DFT results

Calculations on SrGeO3 (C2/c) with DFT-r2SCAN yield a slope of E$_{g}$ versus pressure of 42.4 meV/GPa, a theoretical band gap volume deformation potential of -3.50 eV, a theoretical direct band gap deformation potential ∂E$_{g}$,dir/∂ln V of -3.44 eV and a K of 82.5 GPa. In the lab, SrGeO3 (Pm-3m) shows a bulk modulus of 203 GPa (powder, synchrotron X-ray diffraction at 22-55 GPa).
Calculations on orthorhombic Zn$_{5}$Ni$_{4}$Y$_{2}$ (Fmmm) with DFT-r2SCAN yield an average Bader charge of Y of 1.70 e, an average Bader charge of Ni of -0.64 e and an average Bader charge of Zn of -0.17 e.
Calculations on monoclinic PdY$_{2}$Ge (P2$_{1}$/m) with DFT-r2SCAN yield a Pd–Ge nearest-neighbor distance of 2.79 Å and an Y–Pd nearest-neighbor distance of 2.93 Å.
Calculations on orthorhombic Ga$_{5}$Au$_{3}$Sr$_{2}$ (Ibam) with DFT-r2SCAN yield a real part of the dielectric function at 633 nm of -11 and an ε″(633 nm) of 19.